| Crystal | Symmetry | System | Theory | Remark | Result | experimental value |
|---|---|---|---|---|---|---|
| rutile ZnF2 | P42/mnm | (110) surface, 13.3 Å film | PBEsol | - | ionization potential (IP) 8.19 eV | - |
| SiGe | C2/m | (100) surface, 12.8 Å film, hydrogen-capped | LDA | - | electron affinity 3.86 eV | - |
| copper nitride (Cu3N) | Pm-3m | V(N)^×, 32-atom cell | PBEsol | - | mean outward relaxation of the nearest neighbours around the defect -0.107 Å; greatest distance moved by any host atom 0.107 Å | - |
| CdHg4ZnSe6 | Cm | (010)-oriented surface, 19.2 Å film | PBE+D3(BJ) | doubtful: it includes the strain energy of another functional's geometry | surface energy 0.39 J m⁻² | - |
| B2 CoFe | Pm-3m | - | PBE | - | atomic volume 11.5 A^3/atom | volume 11.66 Å³/atom (diffraction) |
| TiHf3NbC5 | Cm | Ti(Hf)^× (site 1 of 3), 30-atom cell, from the pure elements | SCAN | doubtful: it includes the strain energy of another functional's geometry | energy of formation 0.27 eV | - |
| Cd2Hg5Te7 | R3m | In(Hg) (site 3 of 5), 6.67% In | PBEsol | - | a-axis lattice constant 4.619 Å; average distance from the dopant site to its 4 nearest neighbors 2.845 Å; ΔV/V (per-atom volumes) 0.719 % | - |
| hafnium silicate (HfSiO4) | Cmmm | (010)-oriented surface, 6.5 Å film | LDA | - | ionization potential (IP) 7.64 eV | - |
| HgSiCSe | - | sheet, under +1.5% of biaxial strain in its plane | PBE | - | a-axis lattice constant 3.903 Å; thickness t measured between outermost atomic centres 3.252 Å | - |
| anti-CdCl2-type cesium oxide | R-3m | F(O), under +2% of biaxial strain in the (0001) plane, 8.33% F | HSE06 | doubtful: the k-mesh, or the interpolation on it, may be too coarse | calculated largest spacing between adjacent energy levels near the Fermi level 1.038 eV; total magnetization of the cell 1 μB | undoped Cs2O (R-3m): band gap 2.0 eV (approximate) |
| ordered Ga0.8Al0.2P | R3m | - | revPBE | doubtful: it includes the strain energy of another functional's geometry | E_f -0.43 eV/atom | - |
| ordered MgCl0.5Br1.5 | P2/m | free-standing 2D crystal, 1 layer | HSE06@PBE | - | electron affinity 2.01 eV | - |